{"formula": "Hf-Ti-Ni-W compound HfTiNi₂W₂", "sg": "Imm2", "xc": "r2SCAN+rVV10", "atomic volume [Å³/atom]": 15}
{"formula": "HfRb₂Cl₄Br₂", "sg": "I4/m", "xc": "DFT-LDA", "atomic volume [Å³/atom]": 27}
{"formula": "Sr-Cu-Sn compound SrCu₂Sn₂", "sg": "C2/m", "case": "+2% strain applied along the [001] axis", "xc": "PET-MAD-S 1.6 (machine-learned potential)", "atomic volume [Å³/atom]": 23}
{"formula": "SnGe2Te3", "sg": "Cm", "xc": "PET-OMat-S (machine-learned potential)", "atomic volume [Å³/atom]": 30}
{"formula": "titanium niobium tungsten nitride TiNbW₂N₄", "sg": "Amm2", "xc": "HSE06 hybrid DFT", "atomic volume [Å³/atom]": 10}
{"formula": "Ge₅SSeTe₃", "sg": "Cm", "case": "(001) in-plane biaxial strain of +1%", "xc": "r2SCAN+SOC", "atomic volume [Å³/atom]": 26}
{"formula": "GeS₂", "sg": "P4₂/nmc", "xc": "r2SCAN+D3(BJ)", "atomic volume [Å³/atom]": 22, "experiment": "GeS2 (I-42d): volume 22.88 Å³/atom (diffraction)"}
{"formula": "calcium copper arsenide CaCu₂As₂", "sg": "P-3m1", "xc": "BEEF-vdW", "atomic volume [Å³/atom]": 20}
{"formula": "La4AgAl", "sg": "P4/mmm", "xc": "BEEF-vdW", "atomic volume [Å³/atom]": 31}
{"formula": "Ga₂In₂NSb₃", "sg": "P3m1", "xc": "r2SCAN meta-GGA", "atomic volume [Å³/atom]": 27}
{"formula": "CaMgSeS", "sg": "Amm2", "case": "-3.6% uniaxial strain along [010]", "xc": "DFT (PBEsol)", "atomic volume [Å³/atom]": 23}
{"formula": "LaLuZrGa2", "sg": "F222", "xc": "r2SCAN meta-GGA", "atomic volume [Å³/atom]": 25}